Simulation summary

Within DFT (r2SCAN), InAs is found to have an isotropic shear modulus of 28.6 GPa, a tensile modulus (isotropic) of 73.6 GPa, an isotropic Poisson's ratio of 0.286, an elastic stiffness coefficient c11 of 82.2 GPa, an elastic stiffness coefficient c33 of 82.2 GPa and an elastic stiffness coefficient c44 of 38.2 GPa. Experiment gives InAs (F-43m) a shear modulus of 30.5 GPa (isotropic average), a Young's modulus of 76 GPa (polycrystal), a Poisson's ratio of 0.282 (isotropic average of measured elastic constants), a C11 of 83.3 GPa (single crystal, 300 K) and a C44 of 39.5 GPa (single crystal, 293 K, ultrasonic).
YNi2B2C [#139] was studied in r2SCAN+D3, where its magnetic moment per atom equals 0.00 μ_B/atom.
α-Dy2S3 was studied in HSEsol, where its heat of formation equals -2.37 eV atom⁻¹.
BeSO4 [#82] was studied in DFT (PBE), where its calculated smallest direct band-gap energy E_g,dir equals 7.00 eV.